Computed values

* MgMnMo2O8 (#3), 1 + 1 superlattice: SevenNet-0 (machine-learned potential) compression modulus 116 GPa
* In3Ga3As2Sb4 (C222), 1 + 1 superlattice: HSE12 calculated energy gap 0.0 eV
* CrP (chromium monophosphide) (#194): r2SCAN-L cell volume per atom 12 Å^3/atom; vs observed: CrP (Pnma): volume 12.47 Å³/atom (diffraction)
* FeHf4Ir2Mn (#123), 1 + 1 superlattice: LAK density of states within about 0.4 eV of the Fermi energy 0.300 states/eV per atom, spin polarisation near the Fermi level 36.01 %, largest atomic spin magnetic moment 1.903 Bohr magnetons
* cubic CaSiO3 perovskite (Pm-3m): DD-r2SCANH calculated energy gap 7.6 eV
* KNaNb2O6 (sodium potassium niobate) (#99), 1 + 1 superlattice: r2SCAN median of the energy distribution of optical transitions 5.956 eV
* Au2BaP2Sr (#119), 1 + 1 superlattice: r2SCAN cell volume per atom 25 Å^3/atom
* O8Si2SnZr (#82), 1 + 1 superlattice: MACE-MPA-0+D3(BJ) (machine-learned potential) heat of formation -2.8 eV per atom